Relaxed structures from a DFT study of interstitial P in Y2O3 (Ia-3)

They can include metastable forms and reference structures, such as a clean host or a free molecule. Learned potentials proposed many of the starting structures, and made any amorphous part.

A periodic cell (O48PY32, charge -1), relaxed in r2SCAN with forces of up to 0.20 eV/Å left:
81
Lattice="0 0 -10.6087 0 10.6087 0 10.6087 0 0" pbc="T T T"
Y 7.934 2.306 -10.566
Y 2.688 3.017 -10.57
Y 10.603 5.368 -10.567
Y 0.023 10.571 -10.573
O 3.829 1.386 -9.553
O 1.479 6.726 -9.59
O 9.15 9.209 -9.593
O 6.795 3.936 -9.547
O 9.591 1.498 -9.264
O 1.033 3.826 -9.264
O 6.353 6.806 -9.234
O 4.276 9.12 -9.238
O 6.662 1.048 -9.133
O 3.962 4.272 -9.134
O 9.224 6.383 -9.094
O 1.404 9.551 -9.101
Y 5.314 2.661 -8.293
Y 0.01 7.966 -8.28
Y 2.367 5.362 -8.014
Y 8.259 10.57 -8.015
Y 3.01 0.003 -7.948
Y 7.62 5.315 -7.942
Y 0.01 2.66 -7.596
Y 5.314 7.964 -7.613
O 1.375 1.038 -6.862
O 9.255 4.282 -6.843
O 3.959 6.372 -6.81
O 6.672 9.555 -6.81
O 4.29 1.493 -6.69
O 6.346 3.822 -6.684
O 1.077 6.82 -6.697
O 9.547 9.105 -6.701
O 8.953 1.323 -6.539
O 1.679 3.996 -6.54
O 6.806 6.688 -6.345
O 3.823 9.24 -6.345
Y 2.681 2.368 -5.358
Y 5.32 0.01 -5.297
Y 10.539 0.046 -5.349
Y 7.966 2.954 -5.34
Y 0.092 5.26 -5.332
Y 5.313 5.309 -5.297
Y 2.66 7.618 -5.308
Y 7.97 8.308 -5.308
P 0.032 2.64 -4.358
O 6.806 1.386 -4.257
O 3.829 3.934 -4.26
O 9.148 6.75 -4.274
O 1.483 9.175 -4.273
O 1.307 1.246 -4.054
O 9.341 4.059 -4.005
O 4.266 6.804 -3.92
O 6.365 9.123 -3.921
O 3.998 1.033 -3.797
O 6.636 4.288 -3.795
O 1.396 6.34 -3.818
O 9.234 9.589 -3.823
Y 5.315 2.66 -2.997
Y 0.01 7.965 -3.029
Y 7.647 0.032 -2.658
Y 2.983 5.287 -2.658
Y 8.271 5.38 -2.671
Y 2.356 10.554 -2.675
Y 5.314 7.965 -2.317
Y 10.604 2.677 -1.896
O 6.669 6.386 -1.487
O 3.955 9.548 -1.491
O 9.212 1.005 -1.391
O 6.355 1.506 -1.372
O 4.271 3.814 -1.372
O 1.409 4.329 -1.389
O 9.554 6.831 -1.377
O 1.074 9.107 -1.38
O 1.554 1.348 -0.999
O 9.057 3.99 -0.979
O 3.817 6.679 -1.042
O 6.81 9.251 -1.041
Y 5.303 0.009 -0.017
Y 5.323 5.313 -0.014
Y 7.958 7.629 -0.002
Y 2.668 8.303 -0.005

A periodic cell (O48PY32, charge -1), relaxed in r2SCAN with forces of up to 0.19 eV/Å left:
81
Lattice="0 0 -10.6087 0 10.6087 0 10.6087 0 0" pbc="T T T"
Y 2.776 3.005 -10.563
Y 5.367 5.308 -10.575
Y 8.04 7.638 -10.597
Y 0.005 0.134 -10.549
O 4.001 1.392 -9.6
O 6.866 3.943 -9.555
O 9.222 9.257 -9.579
O 1.546 6.759 -9.537
O 6.793 0.946 -9.323
O 9.441 1.755 -9.306
O 1.141 3.901 -9.273
O 4.388 9.059 -9.285
O 6.434 6.808 -9.24
O 3.995 4.303 -9.106
O 9.315 6.37 -9.097
O 1.575 9.633 -9.022
Y 5.57 2.555 -8.192
Y 10.601 7.989 -8.207
Y 2.394 5.329 -7.957
Y 3.413 10.584 -7.991
Y 7.644 5.354 -7.95
P 0.853 0.147 -7.829
Y 8.306 0.142 -7.844
Y 10.567 2.83 -7.76
Y 5.399 7.922 -7.594
O 9.252 4.32 -6.811
O 3.965 6.369 -6.766
O 6.769 9.415 -6.827
O 6.891 1.467 -6.744
O 4.12 1.572 -6.681
O 6.335 4.022 -6.709
O 1.113 6.803 -6.657
O 9.474 8.956 -6.531
O 1.524 3.862 -6.394
O 9.582 1.435 -6.293
O 6.835 6.673 -6.309
O 3.989 9.248 -6.328
Y 5.593 0.182 -5.43
Y 7.936 2.907 -5.433
Y 0.052 5.291 -5.283
Y 5.355 5.334 -5.287
Y 2.74 7.662 -5.304
Y 2.737 2.385 -5.216
Y 7.943 8.227 -5.229
Y 10.605 10.451 -5.185
O 3.841 3.958 -4.235
O 9.203 6.655 -4.22
O 1.578 9.21 -4.185
O 6.958 1.425 -4.08
O 1.128 1.452 -3.971
O 9.658 3.804 -3.935
O 4.309 6.832 -3.906
O 6.398 9.194 -3.916
O 4.025 1.105 -3.814
O 6.742 4.265 -3.844
O 1.454 6.341 -3.801
O 9.3 9.501 -3.713
Y 5.39 2.668 -2.981
Y 0.091 7.926 -2.929
Y 8.359 5.277 -2.677
Y 2.403 0.024 -2.64
Y 3.067 5.333 -2.624
Y 7.691 10.602 -2.614
Y 0.075 2.678 -2.33
Y 5.382 7.973 -2.327
O 9.32 1.073 -1.501
O 1.464 4.279 -1.494
O 6.746 6.344 -1.506
O 3.981 9.542 -1.526
O 6.367 1.481 -1.415
O 4.342 3.836 -1.365
O 9.626 6.805 -1.363
O 1.096 9.162 -1.305
O 9.211 3.961 -1.075
O 6.874 9.2 -1.062
O 1.579 1.407 -1.034
O 3.868 6.702 -1.023
Y 7.944 2.374 -0.087
Y 5.408 10.603 -0.072
Y 0.082 5.351 -0.017
Y 2.735 8.299 -0.019

A periodic cell (O48PY32, charge +1), relaxed in r2SCAN with forces of up to 0.40 eV/Å left:
81
Lattice="0 0 -10.6087 0 10.6087 0 10.6087 0 0" pbc="T T T"
Y 5.316 5.237 -10.586
Y 7.978 7.552 -10.592
Y 2.647 8.293 -10.584
Y 5.33 0.006 -10.549
O 3.846 1.388 -9.582
O 6.8 3.878 -9.598
O 1.507 6.643 -9.593
O 9.124 9.195 -9.604
O 9.592 1.456 -9.283
O 1.059 3.776 -9.265
O 9.25 6.298 -9.156
O 6.337 6.753 -9.22
O 4.294 9.075 -9.231
O 1.369 9.546 -9.17
O 6.718 1.04 -9.107
O 3.936 4.234 -9.097
Y 0.003 7.928 -8.378
Y 5.324 2.608 -8.32
Y 2.943 0.03 -8.038
Y 7.671 5.235 -8.008
Y 2.306 5.266 -7.971
Y 8.317 10.583 -7.993
Y 0.005 2.625 -7.657
Y 5.292 7.925 -7.548
O 1.371 1.052 -6.813
O 9.257 4.207 -6.799
O 6.715 9.537 -6.793
O 4.272 1.474 -6.683
O 6.404 3.721 -6.718
O 3.878 6.297 -6.686
O 0.95 6.741 -6.747
O 9.642 9.112 -6.744
O 3.639 9.283 -6.533
O 9.108 1.352 -6.401
O 1.511 3.894 -6.376
O 6.938 6.563 -6.411
Y 2.449 7.745 -5.468
Y 5.389 5.126 -5.42
Y 8.131 8.213 -5.44
Y 5.196 10.553 -5.361
Y 10.58 0.039 -5.313
Y 2.648 2.298 -5.318
Y 7.988 2.91 -5.311
Y 0.027 5.227 -5.313
P 5.274 7.801 -4.585
O 6.778 1.251 -4.283
O 3.829 3.983 -4.268
O 9.183 6.627 -4.281
O 1.338 9.233 -4.318
O 1.072 1.469 -3.942
O 9.579 3.753 -3.938
O 1.5 6.363 -3.871
O 3.983 8.521 -3.851
O 6.446 8.814 -3.906
O 9.183 9.517 -3.86
O 3.933 1.056 -3.84
O 6.701 4.172 -3.846
Y 5.318 2.6 -2.995
Y 10.607 7.925 -3.01
Y 8.29 5.271 -2.673
Y 2.386 10.486 -2.718
Y 2.944 5.21 -2.614
Y 7.642 10.578 -2.649
Y 0.019 2.59 -2.331
Y 5.301 7.977 -1.983
O 9.231 0.998 -1.549
O 1.388 4.217 -1.533
O 6.375 1.464 -1.393
O 4.254 3.765 -1.384
O 6.7 6.287 -1.433
O 9.57 6.751 -1.4
O 1.069 9.062 -1.416
O 3.921 9.626 -1.329
O 1.519 1.321 -1.084
O 9.131 3.889 -1.07
O 3.791 6.634 -1.099
O 6.831 9.227 -1.008
Y 0.012 10.569 -0.061
Y 7.975 2.282 -0.024
Y 2.659 2.936 -0.018
Y 0.007 5.262 -0.029
